Compound; Space group; Case; measured; Functional; Computed widest gap near the Fermi level [eV]; Computed gap between filled and empty levels [eV]
anatase TiO2; I41/amd; Pd substituting for Ti, 25% Pd; undoped TiO2 (I41/amd): optical gap = 3.2 eV (the edge, not the first allowed direct transition, at room temperature, by optical absorption); evGW0@r2SCAN; 2.812; 2.812